When hexagonal CrTaS4 (P-6m2) (under 1 GPa) is calculated with rev-vdW-DF2, the volume is 17.3 Å³ per atom.
We ran DFT-PBEsol on tetragonal CoNi4Si10 (I4/m) (biaxial ε∥ = -2%, (001) plane) and found that its volume is 12.6 Å³ per atom.
We ran DFT-PBEsol on hexagonal ordered Hf0.5Zr0.5N (P-6m2) (biaxial ε∥ = -3.6%, (0001) plane) and found that its volume is 11.0 Å³ per atom.
When hexagonal WSi2 (P6_422) is calculated with DFT-PBE, the volume is 13.6 Å³ per atom. In experiments on WSi2 (I4/mmm), the volume is 13.48 Å³/atom (diffraction).
When InSbTe3 (Cm) (at 1 GPa) is calculated with DFT-PBEsol, the volume is 34.2 Å³ per atom.
We ran DFT-PBEsol on Na2LiNi3O6 (P-1) (-4.5% biaxial strain in the (010) plane) and found that its volume is 8.9 Å³ per atom.
When orthorhombic IrRu3O8 (Cmmm) is calculated with DFT-PBEsol, the volume is 10.4 Å³ per atom.
We ran DFT (LDA) on trigonal YLuGaN3 (P3m1) and found that its volume is 11.9 Å³ per atom.